Simulation summary

| compound | symmetry | system | theory | remark | result | observed |
|---|---|---|---|---|---|---|
| BaCuSn2Ge | I4mm | - | SevenNet-0 (machine-learned potential) | - | E_f -0.4 eV/atom | - |
| Ag3Pd | Pm-3m | on the lattice of Ag3Cu | PET-OMAD-S (machine-learned potential) | without LO-TO splitting | ω_max(Γ) 209 1/cm | - |
| tetragonal YBa2O3F | P4/nmm | - | SevenNet-l3i5 (machine-learned potential) | - | lowest zone-centre optic mode frequency (negative when imaginary) -28.41 1/cm | - |
| hexagonal Sc4SbGaN2 | P-6m2 | - | DFT (PBEsol) | without LO-TO splitting | ω_max(Γ) 475 1/cm | - |
| orthorhombic Zn4CdSe4Te | Imm2 | - | r2SCAN+rVV10 | - | harmonic average of the effective mass of holes over crystal directions 0.551 m0 | - |
| rhombohedral Al5In2P3As4 | R3m | -4.5% uniaxial strain along [0001] | r2SCAN+D4 | - | calculated E_gap 1.4 eV | - |
| tetragonal PdRuP | P4/nmm | - | DFT (r2SCAN) | - | crystal density 8.948 g cm⁻³; mean nearest-neighbour (NN) spacing 2.256 Å; a 3.923 Å; length of lattice vector c 5.751 Å; ⟨d⟩ from the Ru site to its 4 NNs 2.298 Å | - |
| NbIrAl2 | P4/mmm | - | r2SCAN-L | - | volume per atom 15 Å^3/atom | - |
| monoclinic LaBa2SbO6 | C2/m | - | DFT (LDA) | doubtful: it includes the strain energy of another functional's geometry | E_f -2.9 eV/atom | - |
| α-GaAgO2 | R-3m | -1% biaxial strain in the (0001) plane | DFT (PBEsol) | - | calculated E_gap 0.7 eV | unstrained GaAgO2 (3-layer polytype, R-3m): band gap 2.5 eV (powder, diffuse reflectance) |
| rhombohedral Mg3Hg2S4Se | R3m | - | TPSSh | - | calculated Eg (direct) 0.950 eV | - |
| triclinic Sn3Ba4GeO12 | P1 | - | DFT (r2SCAN) | - | crystal density 5.339 g cm⁻³; mean nearest-neighbour (NN) spacing 2.049 Å; a 4.213 Å; b-axis lattice constant 6.197 Å; length of lattice vector c 13.94 Å; mean nearest-neighbour (NN) distance of germanium for a coordination number of 4 1.785 Å | - |
| orthorhombic Hg2ZnCdSTe3 | Amm2 | -0.8% biaxial strain in the (001) plane | DFT (PBEsol) | - | volume per atom 30 Å^3/atom | - |
| trigonal Ti2ZrS3Se3 | P3m1 | - | rVV10 | - | compression modulus 38 GPa | - |
| cubic CuPtScMg | F-43m | - | r2SCAN+rVV10 | - | electronic density of states near the Fermi level (within about 0.2 eV) 0.531 states/eV per atom; mean carrier speed at the Fermi energy 6.543 10⁵ m/s | - |
| tetragonal TiZrGe | P4/nmm | - | DFT (PBEsol) | without LO-TO splitting | ω_max(Γ) 326 1/cm | - |